1. TaNiCu4 in F-43m: TM volume 12.2 Å³ per atom
2. LaAlSi2 in P-3m1: PET-MAD-S 1.6 (machine-learned potential) volume 21.8 Å³ per atom [lab value: volume = 21.80 Å³/atom (diffraction)]
3. MgPtPd2 in P4/mmm, under biaxial strain of -2% in the (001) plane: PET-OMat-S (machine-learned potential) volume 15.4 Å³ per atom
4. FeCo2NiB2 in Fmm2: DFT (PBEsol) volume 8.5 Å³ per atom
5. cubic Li3Sb: SevenNet-0 (machine-learned potential) volume 17.5 Å³ per atom [lab value: volume = 17.75 Å³/atom (diffraction)]
6. MgHg2ZnSe4 in R3m, uniaxially strained by +0.8% along [0001]: SevenNet-0 (machine-learned potential) volume 28.1 Å³ per atom
7. roquesite (CuInS2), under biaxial strain of +3% in the (001) plane: SOGGA volume 20.9 Å³ per atom [lab value: unstrained CuInS2 (I-42d): volume = 21.22 Å³/atom (diffraction)]
8. AgAuSn in R-3m: DFT (r2SCAN) volume 21.8 Å³ per atom
9. Zn2LaAs2 in P-3m1: hybrid DFT (HSE06) volume 22.2 Å³ per atom
10. ZrMnPt in P4/nmm: hybrid DFT (HSE06) (remark: not the ground state) volume 18.2 Å³ per atom
11. HfZr2N2 in Immm: HISS+SOC volume 14.2 Å³ per atom
12. CuAuZnSiSe4 in I-4: DFT (PBEsol) volume 22.0 Å³ per atom
13. CaCdPH in P63mc: SevenNet-0 (machine-learned potential) volume 19.1 Å³ per atom
14. Ga2PAs in P3m1, under biaxial strain of +0.5% in the (0001) plane: vdW-DF2 volume 24.7 Å³ per atom
15. RhCu3Al4 in P4/mmm: SOGGA volume 12.9 Å³ per atom
16. AgCu3O2 in P2: DFT (r2SCAN) volume 14.0 Å³ per atom
17. CdHgSe2 in I-42d: DFT (r2SCAN) volume 29.3 Å³ per atom
18. L21 TiPd2In: PET-OMat-S (machine-learned potential) volume 16.8 Å³ per atom
19. PdAu in R-3m: SevenNet-l3i5 (machine-learned potential) volume 16.8 Å³ per atom
20. GaAl3As4 in P-43m: WC volume 23.3 Å³ per atom
21. Zr4NiGe in I422: DFT (PBEsol) volume 18.6 Å³ per atom
22. AlNO4 in I-4: MACE-MPA-0 (machine-learned potential) volume 11.3 Å³ per atom
23. ZnBiInS4 in Imma: DFT (r2SCAN) volume 23.3 Å³ per atom
24. PbSiO4 in P2221: vdW-DF3-opt1 (remark: doubtful: it relaxed to a cell whose proportions differ from the given one's by over 8%) volume 16.7 Å³ per atom